AlB3N4 (Pmm2, no. 25) (under an applied pressure of 4.5 GPa) was studied in HSE06@PBE, where its calculated bandgap energy equals 4.06 eV.
Ti2TaAl3 (Pmmm) (+2% biaxial strain in the (100) plane) was studied in SevenNet-0 (machine-learned potential), where its volume equals 16.6 Å³ per atom.
ordered Si0.5Ge0.5C7 (Imm2, no. 44) (+3% (001) biaxial strain) was studied in HSE06@PBE, where its calculated bandgap energy equals 2.55 eV.
cubic scandium nitride (+2.25% shear deformation between [001] and [110]) was studied in PET-OMAD-S (machine-learned potential), where its lowest zone-centre optic mode frequency (negative when imaginary) equals 339.9 cm-1.
Within HSE06@PBE, ordered CaSn0.5Ge0.5F4 (P4mm, no. 99) is found to have a calculated minimum direct energy gap of 4.687 eV.
aluminium fluoride (AlF3) (Pm-3m, no. 221) (-2% (001) biaxial strain) was studied in r2SCAN meta-GGA, where its ΔE vs. the undeformed cell equals 12.29 meV/atom and its ⟨σ_∥⟩ (tension positive) equals -8.173 GPa.
InSc2N3 (P-3m1, no. 164) (+3% (0001) biaxial strain) was studied in DFT-LDA, where its lattice constant a equals 3.287 Å, its c equals 7.568 Å, its density equals 5.786 g/cm³, its average nearest-neighbor distance equals 2.260 Å, its shortest N–neighbor distance in the first coordination shell equals 2.242 Å and its maximum first-shell N–neighbour separation r_max equals 2.320 Å.
Within r2SCAN meta-GGA, Nb3HfO8 (Pmmm, no. 47) (+0.8% (001) biaxial strain) is found to have a volume of 12.1 Å³ per atom.
Within HSEsol, a nanosheet of InSbSeTe2 is found to have a calculated bandgap energy of 1.10 eV.
Ru2TiTa (P4/mmm, no. 123) was studied in DFT (PBEsol), where its lattice constant a equals 3.073 Å, its c equals 6.255 Å, its density equals 12.12 g/cm³, its average nearest-neighbor distance equals 2.660 Å, its shortest Ti–neighbor distance in the first coordination shell equals 2.643 Å and its maximum first-shell Ti–neighbour separation r_max equals 2.643 Å.
Within TASK, Na2LiSc3S6 (P2/m) is found to have a calculated bandgap energy of 0.84 eV.
Experiment gives OsSi (P213) a volume of 13.22 Å³/atom (diffraction). FeSi-type osmium monosilicide was studied in DFT (PBE), where its volume equals 13.7 Å³ per atom.
Ag3Sb (Pmm2) (+1.5% shear strain between [001] and [010]) was studied in r2SCAN meta-GGA, where its average nearest-neighbor distance equals 2.907 Å, its shortest Ag–neighbor distance in the first coordination shell equals 2.883 Å and its maximum first-shell Ag–neighbour separation r_max equals 3.242 Å.
ordered InSe0.5S0.5 (P-6m2, no. 187) was studied in r2SCAN meta-GGA (remark: doubtful), where its orientationally averaged electronic relative permittivity ε_r,∞ equals 6.915 and its long-wavelength index of refraction (isotropic average) equals 2.630.
Within DFT (PBEsol), Cu2Pt (I4/mmm, no. 139) is found to have a volume of 12.5 Å³ per atom.
Within PET-MAD-S 1.6+D3(BJ) (machine-learned potential), Ba2YNbO6 (Fm-3m) (+1% biaxial strain in the (111) plane) is found to have a ΔE vs. the undeformed cell of 2.268 meV/atom and a ⟨σ_∥⟩ (tension positive) of 2.423 GPa.